## Sc4InN5 [R-3m]
MACE-MPA-0 (machine-learned potential) results
remark: without LO-TO splitting
top zone-centre optical mode: 606 cm^-1

## stannous oxide, 2D sheet, both in-plane lattice constants changed by -1.6%
MACE-MPA-0 (machine-learned potential) results
remark: without LO-TO splitting
top zone-centre optical mode: 408 cm^-1

## TiHfO4 [Cmmm], on the lattice of SnHfO4
DFT-PBEsol results
remark: without LO-TO splitting
top zone-centre optical mode: 707 cm^-1

## tetragonal P$_{4}$As [I4/mmm]
MACE-MPA-0 (machine-learned potential) results
remark: without LO-TO splitting
top zone-centre optical mode: 347 cm^-1

## rhombohedral MgCu$_{4}$O$_{5}$ [R3m]
MACE-MPA-0 (machine-learned potential) results
remark: without LO-TO splitting
top zone-centre optical mode: 540 cm^-1

## monoclinic ordered Sn$_{0.3}$Ge$_{0.4}$Si$_{0.3}$ [Cm]
DFT-PBEsol results
remark: doubtful: it relaxed to a cell whose proportions differ from the given one's by over 8%; without LO-TO splitting
top zone-centre optical mode: 402 cm^-1

## monoclinic Ga$_{5}$AlN$_{6}$ [Cm]
PET-MAD-S 1.6 (machine-learned potential) results
remark: without LO-TO splitting
top zone-centre optical mode: 744 cm^-1

## Cd2AuAg [Fm-3m]
DFT (LDA) results
remark: without LO-TO splitting
top zone-centre optical mode: 138 cm^-1

## CuAu-I ordered Ga$_{0.5}$In$_{0.5}$As [P$\bar{4}$m2], (001) plane strained biaxially by +0.5%
DFT (LDA) results
remark: without LO-TO splitting
top zone-centre optical mode: 242 cm^-1

## orthorhombic FeTeSe [Pmn2$_{1}$], +1.5% axial strain along [010] at fixed cross-section
DFT-PBE results
remark: without LO-TO splitting
top zone-centre optical mode: 270 cm^-1

## rhombohedral ordered AlP$_{0.5}$Sb$_{0.5}$ [R3m], (10$\bar{1}$0) plane strained biaxially by -1%
DFT-PBEsol results
remark: without LO-TO splitting
top zone-centre optical mode: 423 cm^-1

## rhombohedral ordered Hf$_{0.8}$Ti$_{0.2}$N [R$\bar{3}$m]
SevenNet-l3i5 (machine-learned potential) results
remark: without LO-TO splitting
top zone-centre optical mode: 532 cm^-1

## wurtzite zinc(II) oxide [P6$_{3}$mc], -1.5% uniaxial deformation along [11$\bar{2}$0]
PBE+D3 results
remark: without LO-TO splitting
top zone-centre optical mode: 529 cm^-1
experimental value: unstrained ZnO (P63mc): highest zone-centre phonon = 551.7 cm⁻¹ (single crystal, 10 K, inelastic neutron scattering)

## trigonal calcium hafnium sulfide [P3m1]
DFT-PBE results
remark: without LO-TO splitting
top zone-centre optical mode: 349 cm^-1

## orthorhombic LaCuZn [Imm2]
PET-OMat-S (machine-learned potential) results
remark: without LO-TO splitting
top zone-centre optical mode: 163 cm^-1

## tetragonal bismuth oxyselenide [I4/mmm], -0.8% uniaxial deformation along [001]
PET-OMat-S+D3(BJ) (machine-learned potential) results
remark: without LO-TO splitting
top zone-centre optical mode: 433 cm^-1